| Formula | Space group | Case | Functional | Remark | Result | measured |
|---|---|---|---|---|---|---|
| B₃Ir₃Ni | R3̄ | neutral Ni_Ir, 28-atom supercell, elemental reference states | SOGGA | doubtful: it includes the strain energy of another functional's geometry | energy of formation 0.13 eV | - |
| Cs₂I₆U | P3̄m1 | - | HSE | - | largest local spin magnetic moment μ_spin 2.012 μ_B | - |
| O₇Rb₂Se₂ | C2/c | Cl_O (site 1 of 4), substituted fraction x = 1/28 | r²SCAN | - | total spin moment ms of the cell 1 μ_B; largest local spin magnetic moment μ_spin 0.232 μ_B | - |
| Mn6Sn2CN | C2/m | - | HSE | doubtful: it relaxed to a cell whose proportions differ from the given one's by over 8% | mean atomic volume 16.2 Å^3/atom | - |
| LiAgAl2Se4 | I-4 | neutral Ag-on-Al antisite (site 1 of 2), 32-atom cell | DD-PBE0 | - | calculated widest DOS gap near the Fermi level EF 2.231 eV; calculated electronic gap between occupied and empty levels 0.000 eV; total spin moment ms of the cell 2 μ_B; largest local spin magnetic moment μ_spin 0.236 μ_B | - |
| Ba2PbB6O12 | R-3 | neutral Ba vacancy, 42-atom cell, from the pure elements | r²SCAN | - | energy of formation 8.31 eV | - |
| HfGeO4 | I41/a | Sr substituting for Hf, 1 in 4 | vdW-DF | - | total spin moment ms of the cell 2 μ_B; largest local spin magnetic moment μ_spin 0.265 μ_B | - |
| ZrVPt6 | P4/mmm | neutral Pt vacancy (next to 8 Pt and 4 Zr), 32-atom cell, from the pure elements | PET-OMat-S (machine-learned potential) | - | energy of formation 1.85 eV | - |
| tetradymite-type Sb₂SeTe₂ | R3̄m | - | r2SCAN+rVV10 | - | a-axis length 4.204 angstrom; unit-cell edge length c 30.56 angstrom | a = 4.188, c = 29.937 Å (302 K, diffraction) |
| CdMg₂O₅Zn₂ | I4̄m2 | Y_Mg, substituted fraction x = 1/10 | r²SCAN | - | a-axis length 3.318 angstrom; unit-cell edge length c 23.38 angstrom; average distance from the dopant site to its 4 nearest neighbors 2.144 angstrom; atomic volume change ΔΩ/Ω0 2.124 % | - |
| Fe₂TaTi₅ | P4̄m2 | - | r²SCAN | - | calculated energy gap 0.00 eV | - |
| Al₃Ru₆Ta₂Ti | P3̄m1 | neutral v_Ta, 36-atom supercell, elemental reference states | HSE | doubtful: it includes the strain energy of another functional's geometry | energy of formation 6.84 eV | - |
| NPtSbSr₂ | P4/mmm | neutral v_N, periodic cell with 30 atoms | HSEsol | - | density of states within about 0.4 eV of the Fermi energy 0.271 states/eV per atom | - |
| TiNi3Si8 | R-3m | Co substituting for Ni (site 2 of 2), 1 in 12 | GGA-PBEsol | - | substitutional energy -0.73 eV | - |
| Sr3Cu2Sn4 | C2/m | - | r²SCAN | - | a-axis length 12.42 angstrom; unit-cell parameter b 4.568 angstrom; unit-cell edge length c 9.252 angstrom; ρ_calc 5.527 g/cm³; mean nearest-neighbour distance 2.835 angstrom; conventional unit cell angle β 97.99 deg | - |
| CrMn₃V₄(1 1 0) surface | P4/mmm | slab thickness = 10.1 Å | HSE | - | work function 4.92 eV | - |